First-principles data

Measurements on CsSnI3 (Pnma) find a volume of 43.59 Å³/atom (300 K, diffraction). With r²SCAN0, we obtain for CsSnI3 (Pnma) (remark: it relaxed far from the starting structure) a volume of 46.9 Å3/atom.
Experimentally, Ca3Ga3TaSi2O14 (P321) has a volume of 12.35 Å³/atom (diffraction). With LDA, we obtain for Ca3Ga3TaSi2O14 (P321) a volume of 11.8 Å3/atom.
With vdW-DF2, we obtain for InCl3 (C2/m) a volume of 28.9 Å3/atom.
When Pb5S2I6 (C2/m) is measured, the volume is 35.26 Å³/atom (diffraction). With r²SCAN+D4, we obtain for Pb5S2I6 (C2/m) a volume of 36.6 Å3/atom.
In experiments on Hf2Cu (I4/mmm), the volume is 18.64 Å³/atom (diffraction). Calculations on MoSi2-type Hf2Cu (I4/mmm) with r²SCAN0 yield a volume of 18.8 Å3/atom.
Calculations on LaPt (Cmcm) with PBE0 yield a volume of 25.4 Å3/atom.
As measured, Mn2SiO4 (Pnma) has a volume of 11.61 Å³/atom (diffraction). Calculations on Mn2SiO4 olivine with r²SCAN+D4 yield a volume of 11.4 Å3/atom.
Experimentally, VAu2 (Cmcm) has a volume of 15.93 Å³/atom (diffraction). Calculations on VAu2 (Cmcm) with optB86b-vdW yield a volume of 16.3 Å3/atom.
When BaMn2P2 (I4/mmm) is measured, the volume is 21.29 Å³/atom (diffraction). With PBE+D3, we obtain for BaMn2P2 (I4/mmm) a volume of 17.9 Å3/atom.
With AM05, we obtain for C14 ScMn2 a volume of 13.3 Å3/atom.
As measured, MnPt (P4/mmm) has a volume of 14.66 Å³/atom (diffraction). With PBE, we obtain for MnPt (P4/mmm) a volume of 14.6 Å3/atom.
In the lab, Bi12TiO20 (I23) shows a volume of 16.09 Å³/atom (293 K, diffraction). With r²SCAN+D3, we obtain for Bi12TiO20 (I23) a volume of 15.8 Å3/atom.
Calculations on ZnSO4·7H2O (P2_12_12_1) with optB86b-vdW yield a volume of 8.8 Å3/atom.
Experiment gives GaV4Se8 (F-43m) a volume of 20.02 Å³/atom (diffraction). With RPBE, we obtain for lacunar spinel GaV4Se8 (F-43m) a volume of 21.4 Å3/atom.
When As2O5 (P212121) is measured, the volume is 12.07 Å³/atom (diffraction). With PBE, we obtain for orthorhombic As2O5 a volume of 12.8 Å3/atom.
With r²SCAN-L, we obtain for AlB2-type NbB2 a volume of 9.3 Å3/atom.
In experiments on Y2C (R-3m), the volume is 22.71 Å³/atom (diffraction). With optB86b-vdW, we obtain for Y2C electride (R-3m) a volume of 22.5 Å3/atom.
When YbFeO3 (Pnma) is measured, the volume is 11.01 Å³/atom (diffraction). Calculations on orthoferrite YbFeO3 with PBE yield a volume of 10.8 Å3/atom.
With revPBE, we obtain for Sr2AlNbO6 (Fm-3m) a volume of 12.3 Å3/atom.
As measured, BaHo2CuO5 (Pnma) has a volume of 13.67 Å³/atom (diffraction). With PBE+D3, we obtain for BaHo2CuO5 (Pnma) a volume of 13.5 Å3/atom.
As measured, AlTi4N3 (P63/mmc) has a volume of 11.33 Å³/atom (diffraction). With PBE+D3, we obtain for AlTi4N3 MAX phase a volume of 11.0 Å3/atom.
As measured, YF3 (Pnma) has a volume of 11.95 Å³/atom (diffraction). With BEEF-vdW, we obtain for orthorhombic YF3 (Pnma) a volume of 13.3 Å3/atom.
As measured, NbS2Cl2 (C2/m) has a volume of 21.75 Å³/atom (diffraction). With PBEsol, we obtain for NbS2Cl2 (C2/m) a volume of 22.9 Å3/atom.
Experiment gives ScRh3 (Pm-3m) a volume of 14.93 Å³/atom (diffraction). Calculations on ScRh3 (Pm-3m) with r2SCAN yield a volume of 14.8 Å3/atom.